gallane [Fd-3m] was studied in PBE+D3, where its V/N equals 12 A^3/atom.
Within GGA-PBE, Ca3MgSi2 [Pn-3m] is found to have a V/N of 29 A^3/atom.
CeO8Zr3 [Pm-3m] was studied in r2SCAN meta-GGA, where its V/N equals 12 A^3/atom.
Measurements on CuSb3Zr2 (P-4m2) find a volume of 22.51 Å³/atom (diffraction). CuSb3Zr2 [P-4m2] was studied in PET-OMAD-S (machine-learned potential), where its V/N equals 21 A^3/atom.
Within PBE+D4+SOC, In2GaAlS6 [R3] is found to have a V/N of 20 A^3/atom.
Within MACE-MPA-0 (machine-learned potential), L10 AgAu is found to have a V/N of 18 A^3/atom.
Experiment gives CuInO2 (R-3m) a volume of 13.60 Å³/atom (diffraction). copper indium oxide [R3m] was studied in GGA-PBE, where its V/N equals 14 A^3/atom.
Within MACE-MPA-0 (machine-learned potential), Ru2Al3 [I4/mmm] is found to have a V/N of 14 A^3/atom.